Computed values

| formula | space group | system | functional | remark | result | experiment |
|---|---|---|---|---|---|---|
| ordered Sc0.25In0.75N | No. 221 | under uniaxial strain of +2.4% in the [111] direction, other dimensions fixed | PW91 | - | computed electronic band gap 0.00 eV | - |
| LaLuAl2O6 | R32 | +1% uniaxial strain along [0001] | MACE-MPA-0+D3(BJ) (machine-learned potential) | - | strain energy 1.118 meV per atom; σ_uniaxial (tensile > 0) 3.408 GPa | - |
| Al10 Nb1 Ti2 W3 | No. 99 | - | GGA-PBEsol | - | density of states N(E) averaged over approximately EF ± 0.4 eV 0.497 states/eV per atom | - |
| Hf2 La1 Zr1 | No. 25 | - | PET-OMat-S (machine-learned potential) | - | formation enthalpy 0.21 eV per atom | - |
| K2 Nb1 O6 Ta1 | No. 6 | - | GGA-PBEsol | - | formation enthalpy -2.70 eV per atom | - |
| B1 Co1 Pt1 | No. 69 | - | PET-OMat-S (machine-learned potential) | doubtful: it relaxed to a cell whose proportions differ from the given one's by over 8% | lowest optical phonon frequency at Γ (imaginary shown as negative) -84.70 cm^-1 | - |
| L10 FePt | No. 123 | ε_biax = +1% in the (001) plane | r²SCAN | - | average volume per atom 14.0 Å^3/atom | unstrained FePt (P4/mmm): volume = 13.70 Å³/atom (diffraction) |
| Ti3 W4 | No. 69 | uniaxial strain ε = -1.6% along [001] | GGA-PBE | - | longest Ti bond length in the first coordination shell 3.337 Å; strain averaged over the two transverse directions 0.517 % | - |
| Ge1 Hf2 O8 Si1 | No. 82 | uniaxial strain ε = +3% along [100] | GGA-PBEsol | - | computed direct gap Eg,dir 4.507 eV | - |
| Hf1 S1 Se1 | No. 160 | - | GW (G0W0 from PBE) | - | computed electronic band gap 0.81 eV | - |
| Y6GaC2Pb | P4/mmm | - | revPBE | doubtful: it includes the strain energy of another functional's geometry | formation enthalpy -0.56 eV per atom | - |
| Pt3 S2 Se8 Zr2 | No. 164 | - | GFN1-xTB (tight binding) | doubtful: it relaxed to a cell whose proportions differ from the given one's by over 8% | average volume per atom 20.0 Å^3/atom | - |
| Hf4Si3Ge | Cmmm | on the lattice of Ti4Si3Ge | LAK | - | density of states N(E) averaged over approximately EF ± 0.2 eV 0.304 states/eV per atom | - |
| ordered W0.75Mo0.25Se2 | No. 187 | uniaxial strain ε = +1.5% along [1-100] | rev-vdW-DF2 | - | strain energy 2.477 meV per atom; σ_uniaxial (tensile > 0) 2.585 GPa | - |
| Hg6S2Se3Te | P3m1 | -2% biaxial strain in the (0001) plane | r²SCAN | - | strain energy 5.867 meV per atom; mean in-plane stress σ∥ (positive = tensile) -1.614 GPa | - |
| Ga1 P1 | No. 166 | under an applied pressure of 12 GPa | GW (G0W0 from PBE) | - | computed direct gap Eg,dir 1.898 eV | Ga1 P1 (zincblende, F-43m) at ambient pressure: smallest direct gap = 2.78 eV (300 K) |
| B8 Cr1 Fe1 | No. 12 | - | GGA-PBE | - | density of states N(E) averaged over approximately EF ± 0.2 eV 0.115 states/eV per atom | - |
| AlB2-type HfB2 | No. 191 | uniaxial strain ε = +1.6% along [0001] | GGA-PBEsol | - | density of states N(E) averaged over approximately EF ± 0.2 eV 0.099 states/eV per atom; strain energy 3.019 meV per atom; σ_uniaxial (tensile > 0) 6.449 GPa | - |
| Ba2 Fe1 O6 V1 | No. 25 | under uniaxial strain of -2.4% in the [100] direction, other dimensions fixed | GGA-PBEsol | - | density of states N(E) averaged over approximately EF ± 0.2 eV 0.265 states/eV per atom; spin polarisation near the Fermi level -41.52 %; largest local magnetic moment (spin contribution) 3.120 μ_B; strain energy 6.880 meV per atom; σ_uniaxial (tensile > 0) -7.310 GPa | - |
| Co1 Ni2 Si6 | No. 139 | - | GGA-PBE | - | density of states N(E) averaged over approximately EF ± 0.2 eV 0.167 states/eV per atom | - |
| YLuO3 | P3m1 | - | GW (G0W0 from PBE) | doubtful: the result may have an error that comes from the set-up or the analysis | computed direct gap Eg,dir 4.446 eV | - |
| fluorite-type NiSi2 | - | uniaxial strain ε = -1% along [110] | GGA-PBEsol | - | density 4.888 g cm⁻³; average nearest-neighbor distance ⟨dNN⟩ 2.328 Å; minimum distance from Si to its nearest neighbors 2.328 Å; longest Si bond length in the first coordination shell 2.335 Å; strain averaged over the two transverse directions 0.353 % | unstrained NiSi2 (Fm-3m): density = 4.86 g/cm³ |
| Ga1 S1 | - | sheet | WC | - | lowest optical phonon frequency at Γ (imaginary shown as negative) 67.14 cm^-1 | - |
| K1 La1 O6 Sn2 | No. 123 | - | CHGNet 0.3.0 (machine-learned potential) | - | bulk elastic modulus 143 GPa | - |
| Fe3 N1 Ni1 | No. 221 | - | SevenNet-l3i5 (machine-learned potential) | - | formation enthalpy -0.11 eV per atom | - |
| gamma-CuBr | F-43m | +1% biaxial strain in the (001) plane | GGA-PBEsol | - | computed electronic band gap 0.41 eV | unstrained CuBr (zincblende, F-43m): band gap = 2.98 eV |
| ordered Hf0.5Ti0.5O2 | No. 119 | - | r²SCAN | - | computed direct gap Eg,dir 2.963 eV | - |
| 2H-WTe2 | - | uniaxial strain ε = +1.5% along [1-100] | rVV10 | - | strain energy 2.042 meV per atom; σ_uniaxial (tensile > 0) 1.623 GPa | - |
| wurtzite AlN | P63mc | +0.8% uniaxial strain along [11-20] | GGA-PBEsol | - | strain energy 0.629 meV per atom; σ_uniaxial (tensile > 0) 2.486 GPa | - |
| Al3As2P | P3m1 | - | PBE+D3 | - | directionally averaged hole effective mass (harmonic mean) 0.271 m₀; Hill-averaged shear modulus GH 43.28 GPa; aggregate Young's modulus Y (VRH) 108.7 GPa; stiffness matrix element C11 140.2 GPa; stiffness matrix element C12 45.69 GPa | - |
| Al11 Ga1 | No. 38 | - | PET-MAD-S 1.6 (machine-learned potential) | - | average volume per atom 16.0 Å^3/atom | - |
| ordered InP0.5As0.5 | No. 115 | ε_biax = +1% in the (110) plane | GFN1-xTB (tight binding) | - | lowest optical phonon frequency at Γ (imaginary shown as negative) 35.32 cm^-1 | - |